Ag2SbInTe4 in C2 by DFT-PBEsol (remark: doubtful: it relaxed to a cell whose proportions differ from the given one's by over 8%) -> E_f -0.04 eV/atom
Fe3SnCd2 in P4/mmm by DFT-PBEsol -> D_calc 9.219 g/cm³, ⟨d_NN⟩ 2.690 angstrom, lattice parameter a 3.034 angstrom, lattice constant c 9.998 angstrom, average distance from the Sn site to its 12 nearest neighbors 2.769 angstrom
Cd4 Ge3 Sr1 in P4/mmm by DFT-PBEsol -> density of electronic states g(E) within roughly 0.2 eV on either side of the Fermi level 0.235 states/eV per atom
Ag1 Au1 Br2 Cu1 I2 in Aem2 by DFT-r2SCAN -> E_f -0.33 eV/atom
Cu2ZnGeSTe3 in Cm, +2.4% biaxial strain in the (001) plane by BLYP -> theoretical E_g 0.00 eV
Al3 Fe1 Ga3 Hg2 in P-62m by DFT-r2SCAN -> density of electronic states g(E) within roughly 0.2 eV on either side of the Fermi level 0.503 states/eV per atom, spin polarisation near the Fermi level -36.89 %, maximum spin magnetic moment on a single atom 1.596 μB
Au5Zn3 in P4/mmm by DFT-HSE06 -> V/N 16.3 Å³ per atom
C14H8N2Se3 in Pca2_1, at p = 8 GPa by PET-OMat-S+D3(BJ) (machine-learned potential) -> V/N 9.3 Å³ per atom [lab value: C14H8N2Se3 (Pca21) at ambient pressure: volume 12.67 Å³/atom (296 K, diffraction)]
V2AlC MAX phase in P63/mmc, +1.5% biaxial strain in the (10-10) plane by SevenNet-l3i5 (machine-learned potential) -> energy difference ΔE with respect to the unstrained lattice 4.136 meV atom⁻¹, avg. in-plane stress (+ = tension) 3.599 GPa
Rb2SiAsP in Ima2, on the lattice of K2SiAsP by mTASK -> harmonic mean of the directional hole effective masses 0.920 m₀
Fe1 Mn1 Si2 in Fm-3m by DFT-r2SCAN -> E_f -0.17 eV/atom
Pt3Rh2Al in Cmmm by DFT-r2SCAN (remark: without LO-TO splitting) -> highest optical phonon frequency at Γ 296 cm^-1
ordered BaCuCrTe0.5S2.5 in Pm by SCAN+rVV10 -> maximum spin magnetic moment on a single atom 3.070 μB
PuTl3 in Pm-3m by DFT (LDA) -> E_f -0.16 eV/atom
Cs3 F6 Ga1 in I4/mmm by vdW-DF-cx -> theoretical E_g (direct) 5.750 eV
Cd1 Cr1 Pt2 in P4/mmm, +2.4% [110] uniaxial strain by MACE-MPA-0 (machine-learned potential) -> V/N 16.2 Å³ per atom
carbon dioxide in R-3m, at p = 1.5 GPa by r2SCAN+rVV10 -> strong optical absorption onset E_onset at 10 μm⁻¹ 8.318 eV, reflectance at 589 nm 5.583 %, refractive index at 589 nm 1.619, 589 nm extinction coefficient 0.000, refractive index at 193 nm 1.873, 193 nm extinction coefficient 0.000 [lab value: CO2 (cubic) at ambient pressure: refractive index 1.4 (at 589 nm, solid CO2)]
Ag3 Br1 Cl2 Te6 in P1 by DFT-PBEsol -> V/N 28.3 Å³ per atom
Ge3 Ru2 in R-3c, (10-10) in-plane biaxial strain of +1% by DFT-HSE06 -> theoretical E_g 0.89 eV [lab value: unstrained Ge3 Ru2 (high-temperature, P-4c2): band gap 0.34 eV (thermal gap)]
C5H3BrOS in P21/c by r2SCAN+rVV10 -> theoretical E_g 2.74 eV
Cu1 Ru3 Y2 in R-3m, (0001) in-plane biaxial strain of +3.6% by WC -> density of electronic states g(E) within roughly 0.2 eV on either side of the Fermi level 1.199 states/eV per atom
C5 Fe1 O5 in C2/c, at p = 4.5 GPa by r2SCAN+D3(BJ) -> lattice parameter a 10.83 angstrom, b-axis length 6.236 angstrom, lattice constant c 8.487 angstrom, D_calc 2.402 g/cm³, ⟨d_NN⟩ 1.197 angstrom, shortest center-to-vertex distance in the C coordination polyhedron 1.138 angstrom [lab value: C5 Fe1 O5 (C2/c): a = 11.71, b = 6.8, c = 9.28 Å (X-ray diffraction, on the paper's own axes)]
N1 O5 V1 in P4/nmm by r2SCAN+D3(BJ) -> E_f -1.02 eV/atom
Sb2 Sc4 Se1 Sn1 in I-42m by SCAN+rVV10 (remark: doubtful) -> conduction-band effective mass 1.98 m₀